Computed values

According to HISS, La3LuSe6 (Pnnm) (on the r2SCAN+rVV10 structure) has a calculated band gap of 1.3 eV. Experiment gives La3LuSe6 (Pnnm) a band gap of 1.26 eV (powder, diffuse reflectance).
According to GGA-PBEsol, BaHo2ZnO5 (Pnma) has an electronic permittivity of 4.62.
At the r²SCAN+D4 level, 3R-ZrCl2 (R3m) shows a lattice constant a of 3.397 Å and a lattice constant c of 19.695 Å. As measured, it has a = 3.382, c = 19.38 Å (diffraction).
According to HSE, half-Heusler LuPtBi has a Debye temperature of 223 K. In experiments on it, the Debye temperature is 190 K (cubic half-Heusler, calorimetric, specific heat).
According to DFT-LDA, Pr3Ga3Ge2O10S3 (P-62c) has an energy of formation of -2.4 eV per atom.
According to HSE, tetragonal TlS (I4/mcm) (on the r2SCAN+rVV10 structure) has a calculated least direct gap of 1.48 eV. In experiments on TlS (TlS II, α-NaFeO2 type, R-3m), the optical gap is 1.0 eV (298 K, metastable high-pressure phase, measured at ambient pressure; approximate, ±0.1 eV, optical absorption).
At the optB86b-vdW level, cubic ThS (thorium sulfide) (Fm-3m) shows a lattice constant a of 5.696 Å. Experimentally, it has a = 5.68 Å (rock-salt).
At the RPBE level, perovskite ErFeO3 shows a static permittivity of 54.
According to B3LYP, 2H-SnS2 (remark: it relaxed far from the starting structure) has a static permittivity of 9. When it is measured, the static permittivity is 17.8 (in the basal plane, infrared reflectivity).
According to BEEF-vdW, with its ensemble's spread, GaN (gallium nitride) has an energy of formation of -0.4 eV per atom. When it is measured, the formation enthalpy is -130 kJ/mol (a quantity whose measured values have been debated).
At the r²SCAN0 level, tetragonal Sr2CdGe2OS6 (P-421m) shows a lattice constant a of 9.638 Å and a lattice constant c of 6.227 Å. In the lab, it shows a = 9.592 Å (tetragonal).
According to r²SCANh, tetragonal intermetallic Re2Al (I4/mmm) has a volume of 14 Å³ per atom.
At the MS2 level, tugarinovite (MoO2) shows a spin moment of Mo of 0.00 μB.
At the optB86b-vdW level, perovskite KCoF3 shows an energy of formation of -2.3 eV per atom.
At the r²SCAN+D4, with HSE06's ε∞ level, calcite-type FeCO3 shows a static permittivity of 8. Measurements on FeCO3 (R-3c) find a static permittivity of 6.78 (siderite, average value, mineral powder).
According to GGA-PBEsol, dolomite (CaMg(CO3)2) has an electronic permittivity of 2.82.
According to HSE, orthorhombic YbFeO3 has a calculated band gap of 3.7 eV. In the lab, it shows an optical gap of 2.1 eV (orthorhombic).
At the LAK level, CuAl2-type Zr2Ni shows a lattice constant a of 6.571 Å and a lattice constant c of 5.395 Å. As measured, it has a = 6.49, c = 5.27 Å (CuAl2 type).
At the rVV10 level, monoclinic Tl2Hg3Te4 (thallium mercury telluride) (C2/c) shows a lattice constant a of 12.981 Å, a lattice constant b of 7.610 Å, a lattice constant c of 14.078 Å and a cell angle β of 118.16 degrees.
According to r²SCAN+rVV10, bismuthinite (Bi2S3) (Pnma) has a lattice constant a of 11.361 Å, a lattice constant b of 3.987 Å and a lattice constant c of 11.076 Å. In the lab, Bi2S3 (Pnma) shows a = 11.269, b = 3.972, c = 11.129 Å (diffraction, on the paper's own axes).
According to GGA-PBE, hexagonal Cr2GaC (chromium gallium carbide) (P63/mmc) has a volume of 11 Å³ per atom.
According to r²SCAN+D4, reedmergnerite (NaSi3BO8) has an isotropic shear modulus of 51.3 GPa, an isotropic Young's modulus of 126 GPa, an isotropic Poisson's ratio of 0.231, an elastic constant C11 of 231 GPa, an elastic constant C12 of 13.6 GPa and an elastic constant C13 of 51.6 GPa.
At the PBE0 level, ilmenite NiTiO3 (R-3) (on the r2SCAN+U structure) shows a calculated band gap of 5.1 eV.
According to DD-RSH-CAM with spin-orbit coupling, rhombohedral Na2Ta4O11 (sodium tantalum oxide) (R-3c) (structure relaxed at the r²SCAN level) has a calculated least direct gap of 6.28 eV. As measured, it has a smallest direct gap of 4.5 eV (powder, UV-vis diffuse reflectance).
According to GGA-PBE, cubic intermetallic SmRh2 (Fd-3m) has an energy of formation of -0.7 eV per atom. Experimentally, it has a formation enthalpy of -196.5 kJ/mol (direct synthesis calorimetry at 1273 K).
At the r²SCAN level, tetragonal TlGaTe2 (thallium gallium telluride) (I4/mcm) shows a longitudinal speed of sound of 2.53 km/s, a transverse speed of sound of 1.44 km/s and a Debye temperature of 149 K. When TlGaTe2 (I4/mcm) is measured, the Debye temperature is 155 K (TlSe type).
According to optB88-vdW, KYbSiS4 (P21) has an energy of formation of -1.4 eV per atom.
At the optB88-vdW level, orpiment (As2S3) shows a lattice constant a of 4.229 Å, a lattice constant b of 9.655 Å, a lattice constant c of 12.352 Å and a cell angle β of 109.59 degrees. Experimentally, it has a = 4.22, b = 9.57, c = 11.46 Å (monoclinic layered orpiment, powder XRD, on the paper's own axes).
According to PBE+D3, β-pyrochlore KOs2O6 has a lattice constant a of 10.141 Å. Measurements on it find a = 10.086 Å (diffraction).
At the RPBE, Reuss's bound, as under hydrostatic pressure level, rhombohedral Bi shows a bulk modulus of 15 GPa. In the lab, it shows a bulk modulus of 33 GPa (298 K).
At the BLYP level, tetragonal Fe2As (iron arsenide) (P4/nmm) shows a longitudinal speed of sound of 3.70 km/s, a transverse speed of sound of 1.69 km/s and a Debye temperature of 223 K. In experiments on it, the Debye temperature is 296 K (polycrystal, calorimetric, low-temperature specific heat).
At the r²SCAN level, rocksalt RbCl (remark: without LO-TO splitting) shows a top optical phonon of 117 cm⁻¹. Experimentally, RbCl (Fm-3m) has a highest zone-centre phonon of 118 cm⁻¹ (film, far-infrared transmission).